Simulation summary

With vdW-DF3-opt2, we obtain for B2 AlFe a total magnetic moment per atom of 0.34 μ_B/atom. In experiments on Al (Fm-3m), the volume is 16.41 Å³/atom (diffraction). With optB86b-vdW, we obtain for Al [Fm-3m] a mean atomic volume of 16.4 Å³/atom. Calculations on NaBa2Cu3S5 [C2/m] (on the r2SCAN structure) with an optimally tuned hybrid with spin-orbit coupling yield a calculated band gap of 1.94 eV. Experimentally, GaN (P63mc) has a zone-centre LO phonon of 743 cm⁻¹ (wurtzite, E1). With HSE06+D3, we obtain for wurtzite GaN (remark: the highest of several in any direction) a LO phonon frequency at Γ of 772 cm⁻¹. Experiment gives PbVO5SeF (Pbca) a volume of 14.46 Å³/atom (293 K, diffraction). Calculations on PbVO5SeF [Pbca] with vdW-DF3-opt2 yield a mean atomic volume of 14.4 Å³/atom. In the lab, CoAs3 (Im-3) shows a bulk modulus of 101 GPa (skutterudite). Calculations on skutterudite CoAs3 [Im-3] with vdW-DF3-opt2 yield a B_0 of 118 GPa. Calculations on cubic MnKCs2F6 with B3LYP yield a calculated smallest direct gap of 3.78 eV. In experiments on CeO2 (Fm-3m), the static permittivity is 26 (cubic). With HSEsol, we obtain for ceria (CeO2) [Fm-3m] a static ε_r of 25.7. With r2SCAN+D3, we obtain for benitoite (TiBaSi3O9) a calculated smallest direct gap of 3.76 eV. In the lab, Sb2Te3 (R-3m) shows a highest zone-centre phonon of 165 cm⁻¹ (rhombohedral, Raman spectroscopy). Calculations on rhombohedral Sb2Te3 [R-3m] with OFR2 (remark: without LO-TO splitting) yield a top zone-centre optical mode of 172 cm⁻¹. With B3LYP, we obtain for KTP-type TlTiO5P a static ε_r of 21.5. With vdW-DF3-opt2, we obtain for Nb2CAs MAX phase (remark: the same as without the splitting, since it is a metal in vdW-DF3-opt2) a maximum Gamma-point phonon wavenumber with the LO-TO correction of 615 cm⁻¹. Experiment gives Mo2S3 (P21/m) a volume of 16.48 Å³/atom (diffraction). With revTPSS, we obtain for Mo2S3 [P21/m] a mean atomic volume of 16.3 Å³/atom. Calculations on sulvanite Cu3NbS4 [P-43m] (on the r2SCAN structure) with HISS yield a calculated smallest direct gap of 3.46 eV. With optB86b-vdW, we obtain for Ta2Mn3O8 [I41/a] a calculated band gap of 1.60 eV. In the lab, Sb5O7I (P21/c) shows an optical gap of 3.3 eV (2MC, single crystal, 298 K, optical absorption edge). Calculations on 2MC-Sb5O7I with r2SCAN+rVV10, corrected for spin-orbit coupling yield a calculated smallest direct gap of 2.80 eV. In experiments on FeBO3 (R-3c), the ordered moment is 4.7 μB (for Fe, at 77 K). Calculations on calcite-type FeBO3 with HSE06+D3 (remark: D3 may have made this false) yield a spin magnetic moment of Fe of 4.09 μB. As measured, AgCl (Fm-3m) has a bulk modulus of 46.3 GPa (230 K, derived from single-crystal elastic constants). Calculations on rocksalt AgCl with revPBE yield a B_0 of 33 GPa. As measured, TiCu2Rb2S4 (P42/mcm) has a volume of 22.95 Å³/atom (153 K, diffraction). Calculations on TiCu2Rb2S4 [P42/mcm] with PBE0 yield a mean atomic volume of 23.6 Å³/atom. Experimentally, EuZn2P2 (P-3m1) has a saturation moment per atom of 1.4 μB (trigonal anti-La2O3 (CaAl2Si2) type, single crystal, in a saturating field, magnetisation versus field). Calculations on EuZn2P2 [P-3m1] with PBE yield a total magnetic moment per atom of 1.40 μ_B/atom. In experiments on CrBr3 (R-3), the ordered moment is 2.74 μB (rhombohedral layered, for Cr, 6 K, neutron powder diffraction). With PBE+D3, we obtain for CrBr3 [R-3] (remark: D3 may have made this false) a spin magnetic moment of Cr of 2.77 μB. As measured, EuS (Fm-3m) has a formation enthalpy of -443.5 kJ/mol. Calculations on rocksalt EuS with optB86b-vdW yield a ΔH_f of -2.31 eV per atom. Measurements on ThS2 (Pnma) find a = 7.267, b = 4.273, c = 8.615 Å (diffraction, on the paper's own axes). Calculations on PbCl2-type ThS2 with BEEF-vdW yield a cell parameter a of 7.309 Å, a lattice parameter b of 4.323 Å and a c-axis lattice parameter of 8.678 Å. In the lab, SrO (Fm-3m) shows a refractive index of 1.87 (average index). Calculations on rocksalt SrO (r2SCAN-optimized structure) with r2SCAN with independent particles and HSE06's gap, at 589 nm yield an optical refractive index of 1.86 and a birefringence Δn of 0.000. With HSE06+D3, we obtain for CuAg3S2 [I41/amd] a ΔH_f of -0.13 eV per atom. When La2ZrS5 (Pnma) is measured, a = 11.478, b = 8.201, c = 7.38 Å (100 K, diffraction, on the paper's own axes). With r2SCAN+rVV10, we obtain for La2ZrS5 [Pnma] a cell parameter a of 11.498 Å, a lattice parameter b of 8.225 Å and a c-axis lattice parameter of 7.402 Å. As measured, SnNbNi2 (Fm-3m) has a Debye temperature of 208 K (calorimetric, low-temperature specific heat). Calculations on Heusler SnNbNi2 with PBE0 yield a Debye temperature of 346 K. As measured, Ir3La (R-3m) has a = 5.32, c = 26.34 Å (rhombohedral PuNi3 type, hexagonal setting, diffraction). Calculations on Ir3La [R-3m] with revTPSS yield a cell parameter a of 5.349 Å and a c-axis lattice parameter of 26.362 Å. With G0W0 from PBE, we obtain for Ba2RbP5O15 [Pc] (r2SCAN-optimized structure) a calculated band gap of 8.52 eV. Experiment gives SbSBr (Pnma) a band gap of 2.22 eV. With G0W0 from r2SCAN, plus r2SCAN's shift by spin-orbit coupling, we obtain for SbSBr [Pnma] (structure relaxed with r2SCAN+rVV10) a calculated band gap of 2.56 eV. With HSE06+D3, we obtain for B2 AlCo a spin magnetic moment of Co of 1.15 μB. As measured, YbPO4 (I41/amd) has a volume of 11.52 Å³/atom (diffraction). Calculations on YbPO4 [I41/amd] with vdW-DF-cx yield a mean atomic volume of 11.7 Å³/atom.